rigid-ion Morse (force field) run on trigonal BaSr2Sn3O9 [P-3m1, no. 164] (remark: without LO-TO splitting) finished: highest phonon wavenumber at q = 0 (without LO–TO splitting) = 829 1/cm
PBEsol run on LaH3 [Fm-3m], +1% uniaxial strain along [110] (remark: without LO-TO splitting) finished: highest phonon wavenumber at q = 0 (without LO–TO splitting) = 966 1/cm
LDA run on hexagonal LaAg2 [P6/mmm, no. 191], using the LaZn2 cell parameters (remark: without LO-TO splitting) finished: highest phonon wavenumber at q = 0 (without LO–TO splitting) = 213 1/cm
PBEsol run on elpasolite K2NaAlF6 (remark: without LO-TO splitting) finished: highest phonon wavenumber at q = 0 (without LO–TO splitting) = 574 1/cm; vs lab value: highest zone-centre phonon 590 cm⁻¹ (infrared band)
EAM (force field) run on monoclinic Ti4MoAl3 [Cm, no. 8] (remark: doubtful; without LO-TO splitting) finished: highest phonon wavenumber at q = 0 (without LO–TO splitting) = 279 1/cm
MACE-MPA-0 (machine-learned potential) run on TiZr2O6 [Immm] (remark: without LO-TO splitting) finished: highest phonon wavenumber at q = 0 (without LO–TO splitting) = 632 1/cm
Stillinger-Weber (force field) run on trigonal CdHgSSe [P3m1, no. 156], under uniaxial strain of -0.75% in the [11-20] direction (remark: without LO-TO splitting) finished: highest phonon wavenumber at q = 0 (without LO–TO splitting) = 359 1/cm
PBEsol run on InGaO3 II, +1.5% [0001] uniaxial strain, lateral dimensions fixed (remark: without LO-TO splitting) finished: highest phonon wavenumber at q = 0 (without LO–TO splitting) = 623 1/cm
r2SCAN run on ZrSnS4, two-dimensional structure (remark: without LO-TO splitting) finished: highest phonon wavenumber at q = 0 (without LO–TO splitting) = 353 1/cm
EAM (force field) run on tetragonal ZrTa2 [I4/mmm, no. 139], under uniaxial strain of +1.5% in the [001] direction (remark: without LO-TO splitting) finished: highest phonon wavenumber at q = 0 (without LO–TO splitting) = 179 1/cm
PET-MAD-S 1.6 (machine-learned potential) run on delta-TiH2 [Fm-3m, no. 225], under uniaxial strain of +1.2% in the [111] direction (remark: without LO-TO splitting) finished: highest phonon wavenumber at q = 0 (without LO–TO splitting) = 1328 1/cm
SevenNet-0 (machine-learned potential) run on tetragonal LaLuAl2O6 [I-42m, no. 121] (remark: without LO-TO splitting) finished: highest phonon wavenumber at q = 0 (without LO–TO splitting) = 739 1/cm
MACE-MPA-0 (machine-learned potential) run on antiperovskite Ca3PbO [Pm-3m, no. 221], +2% [110] uniaxial strain, lateral dimensions fixed (remark: without LO-TO splitting) finished: highest phonon wavenumber at q = 0 (without LO–TO splitting) = 251 1/cm
AM05 run on rutile SnO2, +2% biaxial strain in (110), no Poisson relaxation (remark: without LO-TO splitting) finished: highest phonon wavenumber at q = 0 (without LO–TO splitting) = 701 1/cm; vs lab value: unstrained SnO2 (rutile, P42/mnm): highest zone-centre phonon 777 cm⁻¹ (single crystal, B2g mode)
PET-MAD-S 1.6 (machine-learned potential) run on tetragonal GaBP2 [P-4m2, no. 115] (remark: without LO-TO splitting) finished: highest phonon wavenumber at q = 0 (without LO–TO splitting) = 687 1/cm
SevenNet-l3i5+D3(BJ) (machine-learned potential) run on rhombohedral Zn3ScGaO6 [R3m, no. 160] (remark: without LO-TO splitting) finished: highest phonon wavenumber at q = 0 (without LO–TO splitting) = 704 1/cm
PBE+D3(BJ) run on 2H-WSSe, [1-100]–[11-20] shear strain: +3% (remark: without LO-TO splitting) finished: highest phonon wavenumber at q = 0 (without LO–TO splitting) = 416 1/cm; vs lab value: WSSe (Janus 2H-type monolayer, P3m1): highest zone-centre phonon 420 cm⁻¹ (monolayer, 298 K, Raman)
PBEsol run on cubic K3Sb (remark: without LO-TO splitting) finished: highest phonon wavenumber at q = 0 (without LO–TO splitting) = 117 1/cm
MACE-MPA-0 (machine-learned potential) run on rhombohedral BeAu4S6 [R-3m, no. 166] (remark: without LO-TO splitting) finished: highest phonon wavenumber at q = 0 (without LO–TO splitting) = 296 1/cm
LDA run on cubic Ce3Ga [Pm-3m, no. 221], under an applied pressure of 1 GPa (remark: without LO-TO splitting) finished: highest phonon wavenumber at q = 0 (without LO–TO splitting) = 150 1/cm
r2SCAN+D3(BJ) run on zinc-blende AlP (remark: without LO-TO splitting) finished: highest phonon wavenumber at q = 0 (without LO–TO splitting) = 446 1/cm; vs lab value: zone-centre TO phonon 54.5 meV (zincblende)
PET-MAD-S 1.6 (machine-learned potential) run on monoclinic Pd2Te2SeS [Pm, no. 6] (remark: without LO-TO splitting) finished: highest phonon wavenumber at q = 0 (without LO–TO splitting) = 246 1/cm
r2SCAN+rVV10 run on orthorhombic PbSe [Cmcm, no. 63] (remark: without LO-TO splitting) finished: highest phonon wavenumber at q = 0 (without LO–TO splitting) = 143 1/cm
PBE run on hexagonal Mg2ZnO3 [P-6m2, no. 187] (remark: without LO-TO splitting) finished: highest phonon wavenumber at q = 0 (without LO–TO splitting) = 570 1/cm